Calculated properties

In3GaTeSe3 [Cm], -1% uniaxial strain along [001] by PBE+D3(BJ) -> effective mass of electrons 0.08 m_e
Ir2Pd2GeSi [P3m1], +1.5% equibiaxial strain in (10-10), other strain components zero by MACE-MPA-0 (machine-learned potential) -> strain energy 6.312 meV/atom, average in-plane stress (tensile positive) 4.292 GPa
spinel CdY2Se4 [Fd-3m], +1.5% shear strain between [110] and [001] by GLLB-SC -> effective mass of electrons 0.20 m_e
V2SiN2S2 [P-6m2], -2.4% isotropic strain within the (0001) plane by r2SCAN+rVV10 -> cell volume per atom 11 Å^3/atom
TiTaNbC3 [P-3m1], ordered, space group P-3m1, 33% unlike pairs by PET-OMat-S (machine-learned potential) -> cell volume per atom 11 Å^3/atom
SrCaNb2O6 [P4/mmm] by DFT (PBE) -> density 5.154 g/cm^3, nearest-neighbor distance averaged over all atoms 2.186 angstrom, unit cell dimension a 5.719 angstrom, c 4.034 angstrom, mean distance d_avg of the 6 nearest atoms from the Nb site 2.020 angstrom
HfZrVO6 [P3m1] by DFT (PBEsol) -> calculated electronic band gap 0.0 eV
Ge4N4OS [Cm], -2% uniaxial deformation along [010] by HSE06@PBE -> calculated Eg^dir 4.223 eV
W3MoO12 [Pmm2] by PBE0@PBE -> calculated Eg^dir 2.612 eV
Ga2AlN3 [Immm], -1% uniaxial strain along [001] by CHGNet 0.3.0 (machine-learned potential) -> cell volume per atom 9 Å^3/atom
BiNbS2Se2, free-standing 2D crystal, both in-plane lattice constants changed by +1.5% by DFT (PBEsol) -> calculated Eg^dir 0.465 eV
Cd3Zn3S5Se [P3m1], +1% uniaxial deformation along [11-20] by DFT (PBEsol) -> unit cell dimension a 3.974 angstrom, c 19.64 angstrom, density 4.742 g/cm^3, nearest-neighbor distance averaged over all atoms 2.382 angstrom, shortest center-to-vertex distance in the Zn coordination polyhedron 2.306 angstrom, maximum first-shell Zn–neighbour separation r_max 2.446 angstrom
SnSi7C8 [P3m1], +1.5% uniaxial deformation along [11-20] by GFN1-xTB (tight binding) -> cell volume per atom 12 Å^3/atom
theta-Al2O3, -4.5% isotropic strain within the (001) plane by DFT (r2SCAN) -> effective mass of electrons 0.43 m_e
K2CuAs [Cmcm] by PBEsol0 -> calculated electronic band gap 2.3 eV
HgCd2SeTe2 [I-4m2] by WC -> elastic modulus C44 19.02 GPa, Poisson's ratio (Voigt–Reuss–Hill average) 0.381, longitudinal sound velocity vl (polycrystalline) 3.200 km s⁻¹, transverse elastic wave velocity in the polycrystal 1.402 km s⁻¹, Debye temperature ΘD from the average sound velocity 149.0 K
BaSrZr2O6 [P4/mmm], -0.75% isotropic strain within the (001) plane by DFT (PBEsol) -> unit cell dimension a 4.126 angstrom, c 8.344 angstrom, density 5.883 g/cm^3, nearest-neighbor distance averaged over all atoms 2.236 angstrom, shortest center-to-vertex distance in the Sr coordination polyhedron 2.894 angstrom, maximum first-shell Sr–neighbour separation r_max 2.918 angstrom
CoNi3B2 [Fmm2], +0.75% isotropic strain within the (001) plane by DFT-LDA -> net magnetization 0.1 μB/atom
δ-Pd2Al3 [P-3m1], +3% biaxial strain in the (11-20) plane by PET-OMat-S (machine-learned potential) -> cell volume per atom 17 Å^3/atom
GaAl2Sb3 [I-4m2], +0.5% uniaxial deformation along [001] by PBE0 -> calculated Eg^dir 2.089 eV
CdZnP2S6 [C2], +1% isotropic strain within the (001) plane by HSE06@PBE -> calculated Eg^dir 3.389 eV
RuCoPtSi6 [Imm2], +1% biaxial strain in the (100) plane, other dimensions held by DFT (PBE) -> nearest-neighbor distance averaged over all atoms 2.376 angstrom, shortest center-to-vertex distance in the Ru coordination polyhedron 2.457 angstrom, maximum first-shell Ru–neighbour separation r_max 2.476 angstrom
Fe4TiMnO8 [Imm2] by DFT (r2SCAN) -> net magnetization 0.3 μB/atom
Nb2MoN3 [P-6m2] by DFT (r2SCAN) -> unit cell dimension a 2.951 angstrom, c 16.64 angstrom, density 8.567 g/cm^3, nearest-neighbor distance averaged over all atoms 2.187 angstrom, shortest center-to-vertex distance in the Nb coordination polyhedron 2.200 angstrom, maximum first-shell Nb–neighbour separation r_max 2.221 angstrom
LuTiNi11 [Imm2] by DFT (PBE) -> cell volume per atom 12 Å^3/atom
Sc2YInN4 [Pmm2] by DFT (PBEsol) -> transverse elastic wave velocity in the polycrystal 4.599 km s⁻¹, Debye temperature ΘD from the average sound velocity 656.3 K
MoB [I4_1/amd] by PET-MAD-S 1.6 (machine-learned potential) -> cell volume per atom 10 Å^3/atom; vs lab value: volume = 10.23 Å³/atom (diffraction)
SnGe3Te4 [Pm] by rev-vdW-DF2 -> cell volume per atom 29 Å^3/atom
alpha′-CoFe by r2SCAN+rVV10 -> net magnetization 2.4 μB/atom; vs lab value: saturation moment per atom = 2.5 μB (ordered CsCl type, 298 K, atomically ordered, approximate value)
Ge3Si3N8 [P-6], -0.75% isotropic strain within the (0001) plane by DFT (PBE) (remark: doubtful) -> reciprocal of the direction-averaged inverse hole effective mass 1.482 m_e
NiAl3 [Cmmm] by DFT (r2SCAN) -> electronic density of states near the Fermi level (within about 0.2 eV) 0.375 states/eV per atom
ScCu2 [I4/mmm] by PET-OMAD-S (machine-learned potential) -> lowest q = 0 optical phonon frequency ν_opt (minus sign if imaginary) 163.3 cm^-1